Q: What does DFT (PBE) give for PdRh₂V₂ (Cmcm, orthorhombic)?
A: The formation energy is -0.3 eV per atom.

Task: estimate the DFT (PBEsol) result for ScBiAl2O6 (R32).
Answer: volume 10 Å³ per atom

Task: estimate the DFT (PBE) result for a two-dimensional structure of HfS₂ (+3% uniaxial strain in its plane, at right angles to a shortest lattice vector).
Answer: energy relative to the unstrained cell 8.035 meV/atom and uniaxial stress, positive in tension 2.194 N/m

Q: What does TPSS give for MoW₇ (P-4m2, tetragonal) (+2% uniaxial strain along [110]) (remark: doubtful)?
A: The density of states within about 0.2 eV of the Fermi level is 0.396 states/eV per atom.

Q: What does LAK give for TaWN2 (P-6)?
A: The density of states within about 0.4 eV of the Fermi level is 0.445 states/eV per atom.

Task: estimate the r2SCAN meta-GGA result for Cs3CuF5 (P4/mbm).
Answer: largest spin moment on one atom 0.707 μB

Q: What does PET-OMat-S+D3(BJ) (machine-learned potential) give for BiCs₂AsO₄ (C2, monoclinic) (remark: without LO-TO splitting)?
A: The highest zone-center phonon frequency is 637 cm⁻¹.

Task: estimate the DFT-LDA result for MoZnSr₂O₆ (Fm-3m, cubic).
Answer: volume 12 Å³ per atom
As measured, MoZnSr2O6 (I4/m) has a volume of 12.46 Å³/atom (diffraction).